GaCl3 (gallium(III) chloride) [#12] by r²SCAN+D4 => atomic volume 29 Å³/atom [experiment: volume = 29.31 Å³/atom (diffraction)]
HfNiBe4 [#187] by r2SCAN => magnetization M 0.0 μ_B/atom
CuFeS2 [Pna21] by r2SCAN => enthalpy of formation -0.5 eV/atom [experiment: CuFeS2 (tetragonal, I-42d): formation enthalpy = -190.4 kJ/mol (298 K)]
Ti3MoAl2 [#164] by PBE => atomic volume 16 Å³/atom
CuAl2-type Zr2Rh by PBE => enthalpy of formation -0.6 eV/atom
FeInI4Br [#1] by r²SCAN+U+rVV10 => largest local moment 3.62 μB, saturation magnetization 0.00 T, lowest energy among non-FM spin configurations, referenced to FM -1 meV per magnetic atom
Li2Ag4(CO3)3 [#1] by r²SCAN+D4 => atomic volume 11 Å³/atom
Hf3Nb2Ge3 [#193] by r2SCAN => crystal density 10.76 g/cm^3, cohesive energy per atom 6.18 eV/atom, DOS at the Fermi level 0.54 per eV per atom
Y5Mn2O12 [#12] by PBE => magnetization M 0.3 μ_B/atom
Rb2PbThF8 [#6] by an optimally tuned hybrid with spin-orbit coupling => calculated electronic band gap 8.2 eV
vulcanite copper(II) telluride [#59] by HSE06 => magnetization M 0.0 μ_B/atom
K2ZrSiO5 [#63] by r2SCAN => atomic volume 14 Å³/atom